Cd₂SeTe (space group R3m, No. 160) (+2% (0001) biaxial strain) was studied in PBE (remark: without LO-TO splitting), where its maximum zone-center phonon frequency (no LO-TO splitting) equals 161 1/cm.
Within PBE+D3(BJ), CdZnCl2Br2 (space group Cm) is found to have an atomic volume of 25.2 Å³ per atom.
When InN (P63mc) is measured, the C12 is 104 GPa (298 K). When InN (P63mc) is measured, the C11 is 225 GPa (film, grazing-incidence inelastic x-ray scattering), the C13 is 108 GPa (film, grazing-incidence inelastic x-ray scattering) and the C33 is 265 GPa (film, grazing-incidence inelastic x-ray scattering). Within GFN1-xTB (tight binding), wurtzite indium(III) nitride is found to have a G_VRH of 28.56 GPa, an E_VRH of 76.22 GPa, an elastic stiffness c11 of 118.7 GPa, an elastic stiffness c12 of 56.94 GPa, an elastic stiffness c13 of 52.32 GPa and an elastic stiffness c33 of 130.8 GPa.
ZrHf3O8 (space group Pmm2) was studied in PBE, where its atomic volume equals 21.0 Å³ per atom.
Within MACE-MPA-0+D3(BJ) (machine-learned potential), W2S3Se (space group P-6m2) (P-6m2 order with 15% unlike pairs) is found to have a relative energy vs. P3m1 ordering of 1.904 meV per atom.
Within MACE-MPA-0 (machine-learned potential), Ni₂AgCu₃ (space group Pm, No. 6) is found to have an atomic volume of 12.6 Å³ per atom.
Within PBE, InScO₃ (space group P3m1, No. 156) (constrained to the YScO₃ lattice) is found to have a conduction-band effective mass of 0.31 m_0.
Within PBEsol, MgCdZn2S4 (space group P3m1) is found to have an atomic volume of 21.4 Å³ per atom.
Within r²SCAN, GaBO₂S (space group Ima2, No. 46) is found to have a computed minimum direct band gap of 2.755 eV.
GaS (gallium monosulfide) (space group R-3m, No. 166) (+2.4% biaxial strain parallel to (0001), zero out-of-plane strain) was studied in PBE+D3(BJ), where its avg. NN distance rNN equals 2.383 angstrom, its minimum distance from Ga to its nearest neighbors equals 2.383 angstrom and its maximum first-shell bond length around gallium equals 2.455 angstrom.
Within PBEsol, SbAlNP (space group R3m) is found to have a ΔEf of -0.28 eV atom⁻¹.
CuCo₅Se₈ (space group F-43m, No. 216) (constrained to the CuCo₅S₈ lattice) was studied in PBEsol, where its density of states N(E) averaged over approximately EF ± 0.4 eV equals 0.392 states/eV per atom.
Within GFN1-xTB (tight binding), NbSi₇C₈ (space group P3m1, No. 156) is found to have a density of states N(E) averaged over approximately EF ± 0.4 eV of 0.200 states/eV per atom.
Pb₄S₃Se (space group R-3m, No. 166) was studied in PET-MAD-S 1.6 (machine-learned potential), where its ΔEf equals -0.70 eV atom⁻¹.
TiTaW₆ (space group Pmmm, No. 47) (+1.6% (001) biaxial strain) was studied in r²SCAN, where its density of states N(E) averaged over approximately EF ± 0.2 eV equals 0.537 states/eV per atom, its strain-induced change in total energy equals 11.77 meV per atom and its average in-plane stress (σxx + σyy)/2 (tensile > 0) equals 7.453 GPa.
Within PBEsol, BaSrZr₂O₆ (space group Fm-3m, No. 225) (constrained to the BaSrTi₂O₆ lattice) is found to have a computed minimum direct band gap of 3.384 eV.
Within r2SCAN+D3(BJ), In₈TeSSe₆ (space group Cm, No. 8) is found to have a hole effective mass mh* harmonically averaged over directions of 0.235 m_0.
Within PET-OMat-S (machine-learned potential), Ge3Sn3N8 (space group P-6) (remark: without LO-TO splitting) is found to have a maximum zone-center phonon frequency (no LO-TO splitting) of 811 1/cm.
Within PBEsol, B₆N₅P (space group Cm, No. 8) (-1% (010) biaxial strain) is found to have a computed bandgap of 1.16 eV.
Within LDA, GaBAs2 (space group R3m) (on the lattice of GaBP2) (remark: without LO-TO splitting) is found to have a maximum zone-center phonon frequency (no LO-TO splitting) of 730 1/cm.
Within PET-MAD-S 1.6 (machine-learned potential), SnZnTe2 (space group P-6m2) (remark: doubtful: it includes the strain energy of another functional's geometry) is found to have a ΔEf of -0.27 eV atom⁻¹.
Within HSE06, CdMg₃S₄ (space group P4mm, No. 99) is found to have a computed bandgap of 1.50 eV.
When CeRuPO (P4/nmm) is measured, the saturation moment per atom is 0.3 μB (tetragonal ZrCuSiAs type, single crystal, in a saturating field, in the basal plane, magnetization). Within r2SCAN+rVV10, CeRuPO (space group P4/nmm) is found to have a magnetic moment of 0.17 μB/atom.
Within PBE+D3(BJ), In₄Se₃S (space group P3m1, No. 156) (+1.2% (0001) biaxial strain) is found to have a strain-induced change in total energy of 1.885 meV per atom and an average in-plane stress (σxx + σyy)/2 (tensile > 0) of 0.872 GPa.